DFT results

[rev-vdW-DF2] Cl2Hf2N (R-3m): mean atomic volume = 17.4 Å³ per atom
[r2SCAN+rVV10] BeP2O6 (P43212): mean atomic volume = 11.5 Å³ per atom [expt.: BeP2O6 (P21/c): volume = 11.51 Å³/atom (diffraction)]
[r2SCAN] PbPO3F (Cc): mean atomic volume = 14.3 Å³ per atom
[r2SCAN] Be2Ni3Si4 (Pnnm): mean atomic volume = 12.2 Å³ per atom
[r2SCAN] InTcZr2 (P4/mmm): mean atomic volume = 19.9 Å³ per atom
[r2SCAN] Mo2Al3B10 (R-3m): mean atomic volume = 8.7 Å³ per atom
[r2SCAN] AlAuSe4Si (I-4): mean atomic volume = 24.2 Å³ per atom
[r2SCAN] Ba3CdIn2 (P-3m1): mean atomic volume = 38.5 Å³ per atom
[r2SCAN+rVV10] Li2Zn5 (P6/mmm): mean atomic volume = 15.1 Å³ per atom
[r2SCAN] Ba2IrN2Pt (Pmmm): mean atomic volume = 20.8 Å³ per atom
[r2SCAN+U] F4FeMn (P-4m2): mean atomic volume = 11.3 Å³ per atom
[r2SCAN] C2CoY (Amm2): mean atomic volume = 11.9 Å³ per atom
[r2SCAN] DyN2Re (C2/m): mean atomic volume = 11.7 Å³ per atom
[r2SCAN+U] Cu4O5U (I4/m): mean atomic volume = 10.9 Å³ per atom
[r2SCAN] C3GaZr4 (R-3m): mean atomic volume = 15.0 Å³ per atom
[r2SCAN] In3O3(BO3) (P63/m): mean atomic volume = 12.8 Å³ per atom
[r2SCAN+D4] xenotime yttrium(III) phosphate (I41/amd): mean atomic volume = 11.9 Å³ per atom [expt.: volume = 11.90 Å³/atom (diffraction)]
[r2SCAN] SrAlB4 (P6/mmm): mean atomic volume = 10.7 Å³ per atom
[PBEsol] CaPPt3 (P4/nmm): mean atomic volume = 17.3 Å³ per atom
[r2SCAN+rVV10] ClGeI2Tl (Pc): mean atomic volume = 36.1 Å³ per atom
[r2SCAN+rVV10] KScCl4 (Cmcm): mean atomic volume = 27.6 Å³ per atom
[r2SCAN] GaGe3Si6 (I-4m2), treated as non-magnetic: mean atomic volume = 21.2 Å³ per atom
[r2SCAN] H6K2Ti (P-62m): mean atomic volume = 11.4 Å³ per atom
[r2SCAN] Nb2TcTi3 (Cmmm): mean atomic volume = 16.7 Å³ per atom
[r2SCAN] ThRhSb (F-43m): mean atomic volume = 25.1 Å³ per atom
[r2SCAN+rVV10] Sn3F8 (P21/c): mean atomic volume = 15.0 Å³ per atom
[r2SCAN] AuCs2 (Fm-3m): mean atomic volume = 53.4 Å³ per atom
[PBEsol] Y2PtZn (Fm-3m): mean atomic volume = 21.1 Å³ per atom
[r2SCAN] KLiSe2Zn (I-4m2): mean atomic volume = 23.2 Å³ per atom
[r2SCAN+rVV10] CdCl2F4Hg2 (P-3m1): mean atomic volume = 17.3 Å³ per atom
[r2SCAN+rVV10] Ba2KOSb (P4/mmm): mean atomic volume = 30.2 Å³ per atom
[r2SCAN] As2O8PbZr (I-4): mean atomic volume = 11.9 Å³ per atom